With PET-OMat-S (machine-learned potential), we obtain for C2Nb3W (space group Cm) an isotropic shear modulus μ (Hill approximation) of 100.9 GPa, an isotropic Young's modulus in the Voigt–Reuss–Hill (VRH) scheme of 264.1 GPa, a Hill-averaged Poisson ratio of 0.308, a polycrystalline longitudinal sound velocity of 6.121 km/s, a transverse wave speed c_T in a polycrystalline solid of 3.222 km/s and a Debye temperature Θ_D from the average sound velocity of 446.6 K.

Calculations on Ga2N3Sc (space group P3m1) with DFT (r2SCAN) yield a volume of 12.5 Å³/atom.

With DFT (PBE), we obtain for In3PSb2 (space group I-4m2) a formation energy of -0.13 eV atom⁻¹.

Calculations on fluorite PrO2 (space group Fm-3m) with DFT (PBEsol) yield a lattice parameter along the a axis of 5.357 Å, a crystallographic density D_x of 7.472 g/cm³, a mean nearest-neighbour (NN) spacing of 2.319 Å, a shortest Pr–neighbor distance in the first coordination shell of 2.319 Å and a d_max from Pr to its first coordination shell of 2.319 Å. In the lab, it shows a = 5.393 Å (fluorite, powder, diffraction).

With PET-MAD-S 1.6 (machine-learned potential), we obtain for B2In2N3P (space group Cm) (remark: without LO-TO splitting) a highest Γ-point phonon frequency of 1134 cm⁻¹.

Calculations on Cs4BaBr6 (space group R-3c) with DFT (r2SCAN) yield a m_e* of 0.40 mₑ.

Calculations on Hf2S8TiZr (space group P-42m) with DFT-LDA yield a formation energy of -1.43 eV atom⁻¹.

Calculations on InAlPSb (space group R3m) with DFT (r2SCAN) yield a computed E_gap of 0.00 eV.